First-principles data

[r2SCAN+SOC] Ag4PbBi (space group F-43m): density of states within about 0.2 eV of the Fermi level = 0.367 states/eV per atom
[r2SCAN] CrNaSe2 (space group P-3m1): volume = 21 Å³ per atom [experimental value: CrNaSe2 (R-3m): volume 20.50 Å³/atom (300 K, diffraction)]
[LDA] Au2VNb3 (space group C2/m) (remark: doubtful: it includes the strain energy of another functional's geometry): energy of formation = -0.1 eV per atom
[rev-vdW-DF2] ZrSeTe (space group P21/m): density of states within about 0.4 eV of the Fermi level = 0.249 states/eV per atom